Simulation summary

| crystal | space group | functional | remark | result | experiment |
|---|---|---|---|---|---|
| Gd2Sn2O7 | Fd-3m | HSE06 | - | calculated smallest direct band-gap energy E$_g$,dir 4.53 eV; calculated SOC-corrected band gap 4.52 eV | band gap = 4.9 eV (experimental value quoted from Pei et al.) |
| Ba3Mg2As2F4 | I4/mmm | HSE06 | - | calculated smallest direct band-gap energy E$_g$,dir 2.29 eV | - |
| Cu$_2$ZnSnSeS$_3$ | P1, No. 1 | HSE06 | - | calculated smallest direct band-gap energy E$_g$,dir 1.29 eV; calculated SOC-corrected band gap 1.28 eV; mass per unit volume 4.81 g/cm³; decomposition energy (negative if stable) 4 meV atom⁻¹ | - |
| Ba$_2$Sr$_3$Ge$_2$N$_6$ | C2/c, No. 15 | HSE06 | - | calculated smallest direct band-gap energy E$_g$,dir 2.60 eV; mass per unit volume 5.30 g/cm³; decomposition energy (negative if stable) -21 meV atom⁻¹ | - |
| B1 Mo1 O4 | I4₁/amd | r2SCAN+U | - | calculated smallest direct band-gap energy E$_g$,dir 1.86 eV | - |
| ordered W$_{0.75}$Mo$_{0.25}$Se$_2$ | P-6m2, No. 187 | HSE06 | - | calculated smallest direct band-gap energy E$_g$,dir 1.64 eV | - |
| NaBaHgBi | F-43m, No. 216 | HSE06 | - | calculated smallest direct band-gap energy E$_g$,dir 1.10 eV | - |
| GdTa$_7$O$_{19}$ | P-6c2, No. 188 | HSE06 | - | calculated smallest direct band-gap energy E$_g$,dir 4.80 eV | - |
| CaGa$_2$O$_4$ | P2$_1$/m, No. 11 | HSE06 | - | calculated smallest direct band-gap energy E$_g$,dir 5.21 eV; calculated SOC-corrected band gap 5.08 eV | - |
| Er1 Li5 O4 | P2/c | HSE06 | 4f levels left out | calculated smallest direct band-gap energy E$_g$,dir 6.92 eV | - |
| Mg2Ga2(CN2)5 | C2/c | r2SCANh | - | calculated smallest direct band-gap energy E$_g$,dir 4.27 eV; mass per unit volume 3.05 g/cm³ | - |
| Zn$_{10}$Si$_9$As$_{12}$P$_4$Te$_4$ | I-4, No. 82 | r2SCANh | - | calculated smallest direct band-gap energy E$_g$,dir 1.96 eV; calculated SOC-corrected band gap 1.83 eV; decomposition energy (negative if stable) 36 meV atom⁻¹ | - |
| Mg$_6$Be$_{24}$Se$_{25}$S$_5$ | Pm, No. 6 | HSE06 | - | calculated smallest direct band-gap energy E$_g$,dir 2.17 eV | - |
| CaF$_2$ | Fm-3m, No. 225 | PBE0 | - | calculated smallest direct band-gap energy E$_g$,dir 10.40 eV; mass per unit volume 3.18 g/cm³; decomposition energy (negative if stable) -1396 meV atom⁻¹ | smallest direct gap = 11.7 eV (fluorite, single crystal, Γ15-Γ1 interband transition, above exciton peak, reflection spectra), density = 3.18 g/cm³ (natural) |
| Ge$_6$S$_7$ | Cmcm, No. 63 | HSE06 | - | calculated smallest direct band-gap energy E$_g$,dir 1.58 eV; calculated SOC-corrected band gap 1.49 eV | - |
| FePt3O6 | Cmmm | r2SCAN+U | - | calculated smallest direct band-gap energy E$_g$,dir 0.51 eV | - |